Compound; Symmetry; System; Theory; Remark; Result; experiment
LiMnBiF6; P321; -; PBE+U; -; volume 14 Å³ per atom; -
monoclinic PtPd2CoSi4; Pm; -; SevenNet-0 (machine-learned potential); -; E_form -0.6 eV per atom; -
MgCd2O3; P-3m1; -; GGA-PBE; -; volume 12 Å³ per atom; -
monoclinic Pt2GeSi; P21/m; +3.38% shear strain between [010] and [001]; LDA; -; electronic DOS in a window of about ±0.2 eV centered on the Fermi energy 0.272 states/eV per atom; -
CsCl-type NiAl; -; -; PET-OMat-S (machine-learned potential); -; "modulus of rigidity (Hill average) 73.47 GPa; Young's modulus (Voigt–Reuss–Hill average) 190.8 GPa; single-crystal elastic constant C11 204.5 GPa; single-crystal elastic constant C12 134.2 GPa; single-crystal elastic constant C44 119.8 GPa; Hill-averaged Poisson ratio 0.298"; shear modulus 76 GPa, Young's modulus 206 GPa (B2), C11 211.5 GPa (single crystal), C12 143.2 GPa (B2), C44 112 GPa (B2, single crystal, 298 K), Poisson's ratio 0.31 (CsCl type (B2))
orthorhombic B5N2P3; Imm2; +2% biaxial strain in the (010) plane; GGA-PBE; -; calculated minimum direct band gap 0.821 eV; -
orthorhombic LiCuS2; Pnnm; -1.5% biaxial strain in the (010) plane; HSE06; -; calculated bandgap 0.9 eV; -
cubic Ni; Im-3m; -; r²SCAN; -; "electronic DOS in a window of about ±0.2 eV centered on the Fermi energy 1.102 states/eV per atom; average Fermi velocity 3.888 10⁵ m/s; spin polarisation in the vicinity of the Fermi level -71.67 %; largest local magnetic moment (spin contribution) 0.623 μ_B"; Ni (fcc, Fm-3m): ordered moment 0.6 μB (for Ni, 0 K, neutron diffraction)
tetragonal K2NiO2; I4/mmm; -; GGA-PBE; -; net magnetic moment μ 0.4 μB/atom; -
rhombohedral Li2NbAsO6; R3; -; GGA-PBEsol; -; "unit cell dimension a 5.050 Å; length of lattice vector c 13.97 Å; mass density 4.483 g cm⁻³; ⟨d_NN⟩ 1.905 Å; minimum distance from Nb to its nearest neighbors 1.914 Å; longest Nb bond length in the first coordination shell 2.082 Å"; -
Na3CaLaSe4; P-43m; -; GGA-PBE; -; E_form -1.4 eV per atom; -
trigonal ZrSnSe4; P-3m1; -1% biaxial strain in the (0001) plane; r2SCAN+D3(BJ); -; lattice strain Δd/d_0 of the (0001) planes 0.593 %; -
trigonal YAl5N6; P3m1; -; GGA-PBE; -; CBM effective mass 0.37 m0; -
trigonal Au2In6Sn; P-3m1; -; GGA-PBEsol; -; E_form -0.2 eV per atom; -
rhombohedral TaHfC2; R-3m; -; GGA-PBEsol; -; calculated bandgap 0.0 eV; -
hexagonal SnGe; P63/mmc; -; GGA-PBEsol; -; volume 24 Å³ per atom; -
rhombohedral MgScAlO4; R3m; +1% biaxial strain in the (0001) plane; GGA-PBE; -; "unit cell dimension a 3.302 Å; length of lattice vector c 24.85 Å; mass density 3.402 g cm⁻³; ⟨d_NN⟩ 1.947 Å; minimum distance from Al to its nearest neighbors 1.855 Å; longest Al bond length in the first coordination shell 1.906 Å"; -
rhombohedral NbTaC; R3m; -; GGA-PBEsol; -; E_form -0.5 eV per atom; -
Fe7Co5Ni2; P2/m; -2% uniaxial strain along [001]; MACE-MPA-0 (machine-learned potential); -; "elastic strain energy 1.997 meV/atom; uniaxial stress σ (positive in tension) -2.796 GPa"; -
tetragonal Gd2Ru5In9; I4/mmm; -; PBE+U; -; volume 20 Å³ per atom; -
orthorhombic Ti4VCN4; Immm; -1.5% biaxial strain in the (001) plane; GGA-PBEsol; -; "electronic DOS in a window of about ±0.2 eV centered on the Fermi energy 0.424 states/eV per atom; elastic strain energy 8.696 meV/atom; avg. in-plane stress (+ = tension) -10.13 GPa"; -
orthorhombic Sn2SSe; Pmm2; -1% biaxial strain in the (001) plane; r2SCAN+SOC; -; volume 26 Å³ per atom; -
monoclinic HfSn3O8; P2/m; -; SCAN; doubtful: it includes the strain energy of another functional's geometry; E_form -2.4 eV per atom; -
orthorhombic ZrTi3S8; C222; -1.5% biaxial strain in the (001) plane; r²SCAN; -; "unit cell dimension a 6.816 Å; length of lattice vector b 10.39 Å; length of lattice vector c 7.003 Å; mass density 3.289 g cm⁻³; ⟨d_NN⟩ 2.410 Å; minimum distance from Zr to its nearest neighbors 2.510 Å"; -